Simulation summary

HSE06+D3(BJ) run on C18H4Cl4As4S4 (P-1), at 0.5 GPa finished: calculated band gap = 1.56 eV
DSH run on potassium yttrium oxide KYO₂ (P6₃/mmc), pressurized to 10 GPa finished: calculated band gap = 7.48 eV
M06-SX run on C₅FeO₅ (C2/c), pressurized to 3 GPa finished: calculated band gap = 5.10 eV
r2SCAN meta-GGA run on Ru-Ir-Ni compound Ru₃Ir₂Ni₂ (R-3m), biaxially strained by +1% in the (10-10) plane finished: calculated band gap = 0.00 eV
GGA-PBEsol run on L10 GaMn, uniaxial [110] strain of +3%, laterally clamped (remark: not the ground state) finished: calculated band gap = 0.00 eV
rVV10 run on C4H10Br2CuN10 (P-1), at 8 GPa (remark: doubtful: two programs disagree under rVV10) finished: calculated band gap = 0.69 eV
SG4 run on Ni-Pd-Cu-Sn compound NiPd₂CuSn₄ (C2/m) finished: calculated band gap = 0.00 eV
SG4 run on ordered Hf₁.₅Ti₀.₅Pt₃ (Amm2) finished: calculated band gap = 0.00 eV
optB88-vdW run on chromium boride Cr₅B₃ (I4/mcm), pressurized to 3 GPa finished: calculated band gap = 0.00 eV; vs experiment: Cr5B3 (I4/mcm) at ambient pressure: band gap 0 eV (metallic, no gap)
r2SCAN meta-GGA run on ZrO2 (Pca21), +4.5% shear strain between [010] and [100] finished: calculated band gap = 4.34 eV; vs experiment: unstrained ZrO2 (P21/c): band gap 5.5 eV
rev-vdW-DF2 run on V₂NbS₅Se (P3m1) finished: calculated band gap = 0.00 eV
HSE06 hybrid DFT run on L12 TiPd3 (Pm-3m), -3% biaxial strain in the (111) plane, other dimensions held finished: calculated band gap = 0.00 eV
HSE12s run on cadmium aluminum telluride Cd₂Al₂Te₅ (P-3m1) finished: calculated band gap = 0.63 eV
TASK run on bcc argon (Im-3m) finished: calculated band gap = 13.17 eV; vs experiment: Ar (Fm-3m): band gap 14.16 eV (limit of the j=3/2 exciton series)
r2SCAN meta-GGA run on Al₆PSb₅ (Pmmm), pressurized to 6 GPa finished: calculated band gap = 0.00 eV
r²SCAN+D3(BJ) run on WS2 (P-6m2), -0.75% biaxial strain in the (0001) plane finished: calculated band gap = 1.24 eV; vs experiment: WS2 (P-6m2): optical gap 1.98 eV (film, 1 layer, 300 K, photoluminescence)
HSE06 hybrid DFT run on RhBa₃C₃N₃ (P6₃/m), uniaxial [11-20] strain of +1.6%, laterally clamped finished: calculated band gap = 0.98 eV
HSE06 hybrid DFT run on LiNbO3-type PbZnO₃ finished: calculated band gap = 1.31 eV
r2SCAN meta-GGA run on Ti-Ta-Co-Al compound TiTa₂CoAl₈ (Pmm2) finished: calculated band gap = 0.00 eV
PBEsol+U+SOC run on Mg-La-Ni compound Mg₂LaNi₉ (R-3m) finished: calculated band gap = 0.00 eV
HSE06 hybrid DFT run on Co-Pt-Pd compound Co₂PtPd (Pmmm), constrained to the Co₂PtCu lattice finished: calculated band gap = 0.00 eV
GLLB-SC run on Zr₃GeO₈ (I-42m) finished: calculated band gap = 7.22 eV
BLYP run on ordered TiMnIrGa₀.₅Al₀.₅ (P-4m2) finished: calculated band gap = 0.00 eV
GGA-PBEsol run on tin selenide (I4/mmm) finished: calculated band gap = 0.00 eV; vs experiment: SnSe (orthorhombic distorted rock salt): band gap 0.9 eV (300 K, indirect)